First-principles data

Within DFT (PBEsol), the full-Heusler AlFeCo2(110) surface (6.0 Å film) is found to have a work function of 4.89 eV.

Within MACE-MPA-0 (machine-learned potential), ordered Ga0.8Al0.2As (Cm, no. 8) is found to have an elastic Debye temperature of 307.4 K.

Within DFT-LDA, a Se(S) center in zirconium monosulfide (ZrS) (P4/nmm, no. 129) (1 in 16) is found to have a lattice constant a of 3.571 Å, a lattice constant c of 5.388 Å, a mean distance from the doped site to its 6 nearest neighbours of 2.712 Å and a change in volume per atom of 0.826 %.

HfZrSn3S5Se5 (P3m1) was studied in PET-OMat-S+D3(BJ) (machine-learned potential), where its elastic constant C44 equals 9.39 GPa, its highest zone-centre vibration of the computed cell equals 327.6 cm⁻¹ and its energy of mixing from Zr2Sn3S5Se5 and Hf2Sn3S5Se5 in the P3m1 structure equals 0.997 meV/atom.

the VTa2CN2(010) surface (Amm2, no. 38) (17.8 Å film) was studied in DFT-LDA, where its work function equals 4.46 eV.

Within EAM (force field), the Cu3Mg(11-20) surface (R-3m, no. 166) (4.1 Å film) is found to have a surface energy of 1.12 J/m2.

The (010) surface of CdHg2ZnS4 (Cm) (8.2 Å film) was studied in MACE-MPA-0 (machine-learned potential), where its surface energy equals 0.22 J/m2.

Ba2CaHf2ZrO9 (Amm2) was studied in DFT (PBE), where its mean electron effective mass equals 0.58 m_e.

A neutral O(i) center in ordered Ga0.5Al1.5O3 (R3, no. 146) (40-atom cell, from the pure elements) was studied in PBEsol+D3 (remark: doubtful: it includes the strain energy of another functional's geometry), where its formation energy equals 3.22 eV.

Within TPSS, a neutral H interstitial in Al2NP (R3m) (28-atom cell, from the pure elements) (remark: doubtful: it includes the strain energy of another functional's geometry) is found to have a formation energy of 1.03 eV.

A 2D sheet of diantimony tritelluride (Sb2Te3) (R-3m, no. 166) (1 layer) was studied in optB88-vdW, where its mean electron effective mass equals 0.10 m_e.

A Bi(Sr) center (site 2 of 2) in Ti2HfSr3O9 (P4/mmm, no. 123) (1 in 6) was studied in DFT (PBE), where its lattice constant a equals 4.033 Å, its lattice constant c equals 11.95 Å, its mean distance from the doped site to its 12 nearest neighbours equals 2.784 Å and its change in volume per atom equals 0.180 %.

the ordered Hf0.5Ti0.5O2(100) surface (P-42_1m, no. 113) (4.7 Å film) was studied in CHGNet 0.3.0 (machine-learned potential), where its surface energy equals 0.75 J/m2.

Within DFT-LDA, a (100) surface slab of WTa (about 11 Å thick, with Nb for the outermost Ta) is found to have a density of states within about 0.2 eV of the Fermi level of 1.108 states/eV per atom.

Within DFT-LDA, a sheet of Ge2SSe (P21/m) (4 layers) is found to have a calculated band gap of 0.81 eV. Experiment gives bulk Ge2SSe (alloy, Pnma) a band gap of 1.38 eV (polarised absorption and photoreflectance).

sellaite (magnesium difluoride) was studied in DFT (PBE), where its volume equals 11.3 Å³/atom. In experiments on it, the volume is 10.88 Å³/atom (diffraction).

Within DFT (PBEsol), Ni3IrSi4 (Pm) is found to have a density of states within about 0.4 eV of the Fermi level of 0.283 states/eV per atom.

Within DFT-LDA, Si2WGeO8 (I-42m, no. 121) is found to have a calculated band gap of 1.13 eV.

K4Sb2O5 (Amm2) was studied in MACE-MPA-0 (machine-learned potential), where its formation energy equals -1.58 eV/atom.

O substituting for N in Re2N (P63/mmc) (1 in 8) was studied in DFT (PBE) (remark: doubtful: it includes the strain energy of another functional's geometry), where its substitution energy equals -0.25 eV.

The (010) surface of NiAl3 (C2/m) (8.3 Å film) was studied in rev-vdW-DF2, where its work function equals 4.50 eV.

A Zn(Cu) center (site 2 of 2) in famatinite Cu3SbS4 (I-42m, no. 121) (8.33% Zn) was studied in DFT (r2SCAN), where its lattice constant a equals 5.404 Å, its lattice constant c equals 10.75 Å, its mean distance from the doped site to its 4 nearest neighbours equals 2.349 Å and its change in volume per atom equals 1.327 %.

Zn substituting for Cu in CaCuP (P63/mmc) (1 in 8) was studied in DFT-LDA (remark: doubtful), where its density of states within about 0.4 eV of the Fermi level equals 0.239 states/eV per atom.

A La(Ba) center in ZrSrBaGeO6 (F-43m, no. 216) (1 in 4) was studied in SCAN (remark: doubtful: it includes the strain energy of another functional's geometry), where its substitution energy equals 0.98 eV.

Within DFT (PBE), a neutral V(Al) center in barium aluminum tantalate (Ba2AlTaO6) (Fm-3m, no. 225) (40-atom cell, from the pure elements) (remark: doubtful: it includes the strain energy of another functional's geometry) is found to have a formation energy of 11.82 eV.

Within MACE-MPA-0 (machine-learned potential), GeSc2Te2S2 (I-4m2, no. 119) is found to have a formation energy of -0.94 eV/atom.

thallium monochloride (TlCl) (Fm-3m, no. 225) was studied in DFT (PBE), where its mean electronic relative permittivity equals 4.045, its long-wavelength refractive index (mean over directions) equals 2.011 and its birefringence (extraordinary less ordinary index) equals 0.000. In experiments on TlCl (Pm-3m), the electronic permittivity is 5.1 (square of refractive index) and the refractive index is 2.198 (at 750 nm).

Within DFT (PBE), ordered CdSe0.5Te0.5 (P3m1, no. 156) (under +1.5% of biaxial strain in the (0001) plane) is found to have a lattice constant a of 4.585 Å and a lattice constant c of 7.351 Å.

Within DFT (PBE), TiSnSi8C10 (R3m) is found to have a highest zone-centre vibration of the computed cell of 918.2 cm⁻¹.

A neutral V(C) center (site 1 of 4) in NbSi3C4 (P3m1, no. 156) (32-atom cell, from the pure elements) was studied in DFT (PBE), where its formation energy equals 2.96 eV.

Within DFT (PBE), As substituting for P (9-fold site) in MgRh6P4 (P-6m2) (1 in 12) is found to have a density of states within about 0.4 eV of the Fermi level of 0.446 states/eV per atom.

ZnCdSeTe (P3m1, no. 156) was studied in DFT (PBE), where its lattice constant a equals 4.372 Å, its lattice constant c equals 7.168 Å, its density equals 5.378 g/cm³, its mean distance to the nearest neighbour equals 2.586 Å and its shortest distance between two atoms equals 2.488 Å.